C6H5ClN2O2 (P-1): theory against experiment

Volume. Experiment gives 11.07 Å³/atom (295 K, diffraction). Calculations give 10.25 Å³/atom with r2SCAN+rVV10.